formula & symmetry & system & method & remark & highest zone-center phonon frequency [cm⁻¹] & measured \\
\hline
Ca3IrAl3Si2 & P-62m & - & MACE-MPA-0 (machine-learned potential) & without LO-TO splitting & 319 & - \\
barium carbonate (BaCO3) & Imm2, #44 & - & GGA-PBEsol & without LO-TO splitting & 1423 & BaCO3 (Pnma): highest zone-centre phonon = 1520 cm⁻¹ (unpolarised Raman) \\
Be3Cd2Zn2Te7 & R3m, #160 & - & r²SCAN & without LO-TO splitting & 479 & - \\
silicon phosphide (SiP) & R-3m, #166 & under an applied pressure of 1.5 GPa & LDA & without LO-TO splitting & 564 & SiP (Cmc21) at ambient pressure: highest zone-centre phonon = 554 cm⁻¹ (polarised Raman) \\
Zr6PdIn & Pm-3, #200 & - & PET-MAD-S 1.6 (machine-learned potential) & without LO-TO splitting & 205 & - \\
InAl3N2Sb2 & Cm & - & GGA-PBEsol & without LO-TO splitting & 804 & - \\
Au2HgCl2Br2 & C2, #5 & lattice fixed to that of Ag2HgCl2Br2 & r²SCAN & without LO-TO splitting & 300 & - \\
niobium monosulfide (NbS) & Pm-3m, #221 & - & GGA-PBEsol & without LO-TO splitting & 399 & - \\
Mo2Co3Cu & R-3m, #166 & - & r²SCAN & doubtful: the cells may be in different spin or electronic states, so their differences needn't come from the stated change; without LO-TO splitting & 407 & - \\
SrPb5S6 & C2/m, #12 & - & PET-OMat-S (machine-learned potential) & without LO-TO splitting & 227 & - \\
NaTlInNbTe4 & I222, #23 & - & r²SCAN & without LO-TO splitting & 263 & - \\
ScGa2AlN4 & Cmmm, #65 & biaxially strained by +1% in the (010) plane & GGA-PBEsol & without LO-TO splitting & 675 & - \\
V4AuSnC2 & P-6m2, #187 & - & GGA-PBEsol & without LO-TO splitting & 707 & - \\
Ti4C3N & Pm-3m, #221 & - & GGA-PBEsol & without LO-TO splitting & 604 & - \\
Cu2Al3 & P-3m1, #164 & lattice fixed to that of Ru2Al3 & GGA-PBEsol & without LO-TO splitting & 331 & - \\
HfPtPdCu & I-4m2, #119 & - & BEEF-vdW & without LO-TO splitting & 175 & - \\
AlB2N3 & P3m1, #156 & under an applied pressure of 2.5 GPa & GGA-PBEsol & without LO-TO splitting & 1169 & - \\
SrOCl & C2/m, #12 & - & r²SCAN+D3(BJ) & doubtful: it relaxed to a cell whose proportions differ from the given one's by over 8%; without LO-TO splitting & 834 & - \\
SiSSe & Ima2, #46 & under an applied pressure of 8 GPa & LDA & without LO-TO splitting & 600 & - \\
NaCuCdS2 & P3m1 & - & GGA-PBEsol & without LO-TO splitting & 263 & - \\
AgBiOTe & P4/nmm, #129 & +1.5% shear, axes [001] and [110] & GGA-PBEsol & doubtful: the differences between the cells may be largely numerical noise or rounding; without LO-TO splitting & 363 & - \\
Pb3CdSn2Te6 & Amm2 & - & GGA-PBEsol & without LO-TO splitting & 111 & - \\
Ca2NiAuIn4 & Amm2 & - & r²SCAN & without LO-TO splitting & 190 & - \\
Zr3S2Se4 & R3, #146 & -2% uniaxial deformation along [0001] & rVV10 & without LO-TO splitting & 289 & - \\
fluorite-type platinum dialuminide & Fm-3m, #225 & +1.2% uniaxial deformation along [111] & rVV10+SOC & without LO-TO splitting & 273 & - \\
AuPS2 & Pm, #6 & - & vdW-DF2 & without LO-TO splitting & 524 & - \\
WSi & P2_13, #198 & - & HSE12s & without LO-TO splitting & 454 & - \\
Y4GaSi3 & Cm, #8 & - & HSE & without LO-TO splitting & 332 & - \\
KNa2P & Fm-3m, #225 & - & PBEsol+D3(BJ) & without LO-TO splitting & 192 & - \\
WHfS4 & P-6m2, #187 & - & r²SCAN+D3(BJ) & without LO-TO splitting & 417 & - \\
CoNi8 & I4/mmm, #139 & - & GGA-PBEsol & without LO-TO splitting & 281 & - \\
ordered RbCl0.25Br0.75 & Pm-3m, #221 & - & PET-MAD-S 1.6+D3(BJ) (machine-learned potential) & without LO-TO splitting & 107 & - \\